DFT results

Formula; Space group; Case; Method; Remark; Mean atomic volume [A^3/atom]; expt.
tin selenide SnSe2; No. 194; -; DFT-LDA; -; 24.4; SnSe2 (P-3m1): volume 25.73 Å³/atom (diffraction)
zirconium sulfide ZrS3; No. 11; -3.6% biaxial strain in the (001) plane; rev-vdW-DF2; -; 19.7; -
barium titanium nitride BaTiN2; No. 122; -; mBEEF; -; 17.0; -
TaTi2Ru3 intermetallic; No. 123; -; HSE06 hybrid DFT; -; 14.7; -
C38-type MnAlGe; -; -2% biaxial strain in the (110) plane; DFT (PBEsol); -; 14.0; unstrained MnAlGe (P4/nmm): volume 15.15 Å³/atom (diffraction)
Bi3S3Se2; No. 139; -; HSE06+D3(BJ); doubtful: this method may have relaxed the cell to another structure than the given one; 24.4; -
Pd2AgSn2 intermetallic; No. 156; -; PET-OMat-S (machine-learned potential); -; 20.1; -
Mg3CdTe4; P-43m; at 1 GPa; r2SCAN meta-GGA; -; 33.2; -